Simulation summary

* intermetallic NbCo$_3$Al$_2$ (space group P4/mmm, #123): PBEsol cell volume per atom 12.0 Å³/atom
* CoPt2Cu2 (space group P-3m1): LDA electronic density of states near the Fermi level (within about 0.2 eV) 0.802 states/eV per atom, spin polarisation of the electronic states near the Fermi level -52.86 %, highest spin magnetic moment among all atomic sites 1.784 μ_B, orbital magnetic moment μ$_L$ of the most magnetic species 0.109 μ_B
* intermetallic Pd$_3$AgCu$_2$Au$_2$ (space group R3m, #160): EAM (force field) (remark: without LO-TO splitting) maximum zone-center phonon frequency (no LO-TO splitting) 183 cm^-1
* ordered Sn$_{0.45}$Ge$_{0.15}$Si$_{0.4}$ (space group C2, #5), uniaxial strain ∥ [001]: +2%: PBEsol strain energy per atom 2.190 meV per atom, stress along the uniaxial loading direction (positive for tension) 1.417 GPa
* intermetallic Co$_2$IrNi$_3$Ga$_2$ (space group P$\bar{4}$m2, #115), ε$_{biax}$ = +0.75% in the (001) plane: PBEsol+DMFT theoretical bandgap 0.00 eV
* tungsten tantalum sulfide (WTaS$_4$) (space group P$\bar{6}$m2, #187): rev-vdW-DF2 lowest zone-center optical phonon frequency (negative if imaginary) 23.00 cm^-1
* cesium platinum oxide (Cs$_4$PtO$_4$) (space group C2/m, #12), ε$_{biax}$ = +1.5% in the (001) plane: PBEsol electronic density of states near the Fermi level (within about 0.2 eV) 1.286 states/eV per atom, strain energy per atom 2.138 meV per atom, mean in-plane stress (negative in compression) 0.956 GPa
* NbMoRuPt (space group F-43m): HSE06 theoretical bandgap 0.00 eV
* intermetallic ZnGa$_3$ (space group P4/mmm, #123), uniaxial strain ∥ [110]: +0.5%: rMGGAC (remark: doubtful: the run may have ended in a false, metastable or unconverged electronic or spin state) electronic density of states near the Fermi level (within about 0.2 eV) 0.355 states/eV per atom, mean Fermi velocity ⟨v$_F$⟩ 13.27 10⁵ m/s
* AgGa$_2$PSe$_2$ (space group I$\bar{4}$m2, #119), ε$_{biax}$ = -0.5% in the (001) plane: HSE06 cell volume per atom 23.3 Å³/atom
* Hf$_3$O$_{10}$Si$_2$ (space group R$\bar{3}$m, #166): r2SCAN cell volume per atom 9.5 Å³/atom
* As$_7$PS$_{12}$ (space group Pm, #6), in the unit cell of Sb$_7$PS$_{12}$: HSE06+D3 average nearest-neighbor distance ⟨d$_{NN}$⟩ 2.258 angstrom, As-site bond distance averaged over the first neighbor shell 2.519 angstrom
* intermetallic MoRh$_3$Al$_2$ (space group P4/mmm, #123), under uniaxial strain of +1.5% in the [001] direction, other dimensions fixed: HSE06 (remark: doubtful: the average over energy may be far from the value at the Fermi level itself, and can even change the other way) electronic density of states near the Fermi level (within about 0.2 eV) 0.202 states/eV per atom
* strontium tantalum selenide (Sr$_6$TaSe$_8$) (space group Fm$\bar{3}$m, #225): LDA ΔH$_f$ -1.84 eV per atom
* sodium manganese dioxide (space group P$\bar{1}$, #2): PBE0 theoretical bandgap 4.68 eV
* calcium indium selenide (CaIn$_2$Se$_4$) (space group P$\bar{4}$2m, #111): PBEsol ΔH$_f$ -0.83 eV per atom
* Cd2ZnS2Te (space group P3m1): PBEsol C$_{44}$ 15.63 GPa, ν$_{VRH}$ 0.355, longitudinal wave velocity of the polycrystalline aggregate 3.876 km/s, aggregate shear-wave velocity V$_S$ 1.836 km/s, θ$_D$^el 208.2 K
* C2N4O4S3 (space group C2/c): HSE06+D3 a 14.39 angstrom, unit-cell parameter b 8.450 angstrom, c 8.614 angstrom, theoretical density 1.950 g/cm^3, average nearest-neighbor distance ⟨d$_{NN}$⟩ 1.370 angstrom, lattice angle β of the conventional cell 128.6 degrees; vs experimental value: b = 8.436 Å (single crystal, 293 K, single-crystal X-ray diffraction, on the paper's own axes)
* copper nickel oxide (CuNiO$_2$) (space group R$\bar{3}$m, #166): MS0 magnetization M 0.25 μB/atom
* KV2S2O (space group P4/mmm), -0.8% biaxial strain in the (001) plane: PBEsol strain perpendicular to the (001) plane 0.483 %
* Mg3Cd2BeSe6 (space group P3m1): LDA cell volume per atom 24.4 Å³/atom
* Bi2GeO5 (space group Cmc21), -1.5% biaxial strain in the (001) plane: MACE-MPA-0 (machine-learned potential) cell volume per atom 14.9 Å³/atom; vs experimental value: unstrained Bi2GeO5 (Cmc21): volume 14.46 Å³/atom (diffraction)
* cerium iridium phosphide (CeIr$_2$P$_2$) (space group I4/mmm, #139): PET-OMat-S (machine-learned potential) C$_{44}$ 51.02 GPa, ν$_{VRH}$ 0.326, longitudinal wave velocity of the polycrystalline aggregate 4.567 km/s, aggregate shear-wave velocity V$_S$ 2.321 km/s, θ$_D$^el 305.6 K
* sodium tin phosphide (Na$_4$SnP$_2$) (space group R$\bar{3}$m, #166): r2SCAN+rVV10 (remark: doubtful: it includes the strain energy of another functional's geometry) ΔH$_f$ -0.26 eV per atom
* platinum ditelluride (space group P6$_3$/mmc, #194): r2SCAN+D3(BJ) electronic density of states near the Fermi level (within about 0.2 eV) 0.424 states/eV per atom, relative energy (octahedral 1T polymorph taken as zero) 299.1 meV per atom
* potassium silver ruthenium chloride (KAgRuCl$_6$) (space group P312, #149): r2SCAN+rVV10 (remark: doubtful: the run may have ended in a false, metastable or unconverged electronic or spin state) highest spin magnetic moment among all atomic sites 1.324 μ_B
* BaCu2O2 (space group I41/amd), +3% biaxial strain in the (110) plane: rigid-ion Morse (force field) (remark: doubtful: it relaxed to a cell whose proportions differ from the given one's by over 8%) cell volume per atom 16.4 Å³/atom; vs experimental value: unstrained BaCu2O2 (I41/amd): volume 16.48 Å³/atom (diffraction)
* Hf3Zr2MnGaSb2 (space group Amm2), no spin: LDA electronic density of states near the Fermi level (within about 0.4 eV) 0.974 states/eV per atom
* DySnO (space group P4/nmm): PBEsol (remark: not the ground state) magnetization M 1.62 μB/atom
* GaAl5P5Sb (space group P3m1): PET-OMat-S (machine-learned potential) ΔH$_f$ -0.48 eV per atom
* Mg3N2 (space group P-3m1), +1.5% biaxial strain in the (11-20) plane: PBEsol cell volume per atom 11.7 Å³/atom
* Cu2CdGeTe4 (space group I-42m): r2SCAN a 6.183 angstrom, c 11.99 angstrom, theoretical density 5.959 g/cm^3, average nearest-neighbor distance ⟨d$_{NN}$⟩ 2.613 angstrom, d$_{min}$(Cu–first shell) 2.571 angstrom, maximum first-shell bond length around copper 2.571 angstrom; vs experimental value: a = 6.14 Å (tetragonal, XRD), density 6.12 g/cm³ (stannite, 300 K, X-ray)